Calculated properties

crystal & space group & measured & theory & remark & net moment [μB per atom] \\
\hline
NiNb2O6 & Pbcn & - & HSE & - & 0.22 \\
MnPd & Pm-3m, No. 221 & - & GGA-PBEsol & in its own antiferromagnetic order & 0.00 \\
Cr23C6 & Fm-3m, No. 225 & - & SCAN & - & 0.06 \\
C14 ScFe2 & - & net moment 0.773 μB/atom (at 4 K, from magnetisation isotherms, on a powder) & r²SCAN & - & 1.14 \\